Computed values

formula  symmetry  theory  formation energy [eV per atom]  measured
In2MoS2  P3m1, trigonal  r2SCAN+rVV10  -0.6  -
MgTiAl2  P4/mmm  DFT (PBEsol)  -0.2  -
LiTi3P4  R-3m, rhombohedral  r2SCAN meta-GGA  -1.1  -
ZrSn  Fm-3m, cubic  r2SCAN+rVV10  -0.5  -
layered perovskite K2MgF4  -  rev-vdW-DF2  -3.3  -
PtRhSeBr5  P-1, triclinic  r2SCAN+rVV10  -0.5  -
CaNiF6  R-3, rhombohedral  r2SCAN+U  -2.6  -
alpha-As2Te3  C2/m  r2SCAN meta-GGA  0.0  formation enthalpy -37.7 kJ/mol, or -0.0781 eV/atom (monoclinic, 298.15 K)
Li2CuBSb2  P-4m2, tetragonal  r2SCAN meta-GGA  -0.1  -
HfVNiRh5  P4/mmm, tetragonal  DFT (PBEsol)  -0.6  -
Pb3MgTe2I4  P-3m1, trigonal  vdW-DF3-opt2  -0.6  -
BaMg2Pb2  P4/nmm, tetragonal  r2SCAN meta-GGA  -0.5  -
KLiMoO4  Cc, monoclinic  r2SCAN meta-GGA  -2.3  -
LaGeI  P-3m1, trigonal  DFT-LDA  -1.2  -
Hg4HfCl6  C2/m, monoclinic  r2SCAN meta-GGA  -1.2  -
LaPaN2Se  P4mm, tetragonal  r2SCAN meta-GGA  -2.0  -
Sb(SeO3)F  P2_1/m, monoclinic  r2SCAN+D4  -1.3  -
UB2O6  C2/c, monoclinic  r2SCAN+rVV10  -2.9  formation enthalpy -2543 kJ/mol, or -2.928 eV/atom (298.15 K, reaction calorimetry)
CsAg3S2  P-3m1  r2SCAN+rVV10  -0.5  -
SnNb5Se8  C2/m  r2SCAN meta-GGA  -0.9  -
Ba(N3)2  I4/mmm, tetragonal  HSE06 hybrid DFT  -0.1  Ba(N3)2 (P21/m): formation enthalpy -5.3 kcal/mol
CaBeGe  P4/nmm  r2SCAN meta-GGA  -0.4  -
BiInSe3  R3m  r2SCAN meta-GGA  -0.5  -
AcTc4Ga2  Cmmm, orthorhombic  r2SCAN meta-GGA  -0.3  -
KSrH3  R3c, rhombohedral  r2SCAN meta-GGA  -0.4  -
Rh2O3(II)-type Ga2O3  -  r2SCAN meta-GGA  -2.0  Ga2O3 (β, monoclinic, C2/m): formation enthalpy -1089.1 kJ/mol
RbCuSc2Se4  Cmcm  r2SCAN+rVV10  -1.6  -
CaY2H4O2  Imm2, orthorhombic  r2SCANh  -1.9  -
ThRuP  Pnma, orthorhombic  r2SCAN meta-GGA  -1.0  -
V2Mo3Si3  Fmm2, orthorhombic  r2SCAN+rVV10  -0.5  -
BaCaSn  Pnma, orthorhombic  r2SCAN meta-GGA  -0.8  -
thortveitite-type Cd2V2O7  -  r2SCAN meta-GGA  -2.2  -